trigonal hafnium tin sulfide HfSn4S10 (space group No. 164)
functional: rVV10
density: 4.599 g/cm³
mean distance to the nearest neighbour: 2.612 Å
lattice constant a: 3.725 Å
lattice constant c: 29.27 Å
mean distance from the Hf site to its 6 nearest neighbours: 2.582 Å

tetragonal barium indium oxide Ba3In2O6 (space group No. 139)
functional: MACE-MPA-0 (machine-learned potential)
formation energy: -2.27 eV/atom

orthorhombic Cs4ClBr3 (space group No. 65), under biaxial strain of -1% in the (001) plane
functional: HSE06@PBE
computed smallest direct gap: 5.540 eV

ReNbTe4 (space group P3m1), at 6 GPa
functional: rev-vdW-DF2
volume: 23.0 Å³/atom

BeGeS3 (space group R3m), -2.4% biaxial strain in the (0001) plane
functional: PET-MAD-S 1.6+D3(BJ) (machine-learned potential)
energy relative to the unstrained cell: 18.08 meV/atom
mean in-plane stress, positive in tension: -6.632 GPa

monoclinic Sb4N3F3 (space group No. 12), P = 3 GPa
functional: GGA-PBEsol
lattice constant a: 12.19 Å
lattice constant b: 3.498 Å
lattice constant c: 9.282 Å
density: 6.699 g/cm³
mean distance to the nearest neighbour: 2.176 Å
shortest distance from N to its first shell of neighbours: 2.086 Å

cubic iron manganese oxide Fe5MnO8 (space group No. 216)
functional: WC
magnetic moment: 0.64 μB/atom
expt.: Mn0.5Fe2.5O4 (alloy, spinel, Fd-3m): saturation moment per atom 0.643 μB

beta-quartz SiO2, under biaxial strain of -2% in the (0001) plane
functional: GGA-PBE
volume: 13.7 Å³/atom
expt.: unstrained SiO2 (P6222): volume 13.23 Å³/atom (diffraction)

orthorhombic BaPbPI (space group No. 25), P = 1 GPa
functional: GGA-PBE
longest distance from P to its first shell of neighbours: 3.057 Å
change in volume: -5.782 %

tetragonal CoIrAl2 intermetallic (space group No. 123)
functional: r²SCAN
magnetic moment: 0.10 μB/atom

tetragonal TiTa2Nb2Ru5 intermetallic (space group No. 123), P = 5 GPa
functional: r²SCAN
change in volume: -1.968 %

trigonal lanthanum bismuth indium oxide LaBiIn2O6 (space group No. 164)
functional: WC
computed smallest direct gap: 2.353 eV

tetragonal Cu2Co3Ni3 intermetallic (space group No. 99)
functional: MACE-MPA-0 (machine-learned potential)
elastic constant C44: 122.2 GPa

PbO, sheet, -3% uniaxial strain in its plane, at right angles to a shortest lattice vector
functional: HSE06@PBE
electron affinity: 1.84 eV

GeSi5 (space group Pm), +1.2% shear strain between [010] and [001]
functional: Tersoff (force field)
energy relative to the unstrained cell: 0.434 meV/atom
shear stress: 0.569 GPa

tetragonal niobium phosphide NbP (space group No. 109)
functional: PET-MAD-S 1.6 (machine-learned potential)
volume: 16.0 Å³/atom

V17MnGa2Ge4 (space group Pmm2)
functional: GGA-PBE
magnetic moment: 0.00 μB/atom

LaGd3O6 (space group P3m1)
functional: MACE-MPA-0 (machine-learned potential)
shear modulus (Hill average): 25.47 GPa
Young's modulus (Hill average): 71.63 GPa
elastic constant C11: 208.5 GPa
elastic constant C12: 131.2 GPa
elastic constant C13: 87.56 GPa
elastic constant C33: 150.4 GPa

rhombohedral Hg4SnSeTe4 (space group No. 160)
functional: GGA-PBEsol
formation energy: -0.14 eV/atom

orthorhombic hafnium zirconium oxide Hf3ZrO8 (space group No. 38), under biaxial strain of +1.5% in the (001) plane
functional: GGA-PBE
computed smallest direct gap: 4.214 eV

trigonal SiC (space group No. 156), under biaxial strain of +3% in the (10-10) plane
functional: PBE+D3(BJ)
hole mass (harmonic mean over directions): 0.573 m_e
expt.: unstrained SiC (6H, P63mc): hole mass 1 m_e (single overall value)

hexagonal HfAl intermetallic (space group No. 187), [1-100] axis strained uniaxially by -1%
functional: GGA-PBEsol
density of states within about 0.2 eV of the Fermi level: 1.077 states/eV per atom
mean Fermi velocity: 3.775 10⁵ m/s
energy relative to the unstrained cell: 0.186 meV/atom
uniaxial stress, positive in tension: -0.469 GPa

rhombohedral scandium aluminum oxide ScAlO3 (space group No. 146), under biaxial strain of -1% in the (0001) plane
functional: GGA-PBEsol
volume: 9.9 Å³/atom
expt.: unstrained ScAlO3 (Pnma): volume 9.30 Å³/atom (293 K, diffraction)

tetragonal Ni2SeO (space group No. 123), P = 7.5 GPa
functional: GGA-PBEsol
remark: doubtful
magnetic moment: 0.00 μB/atom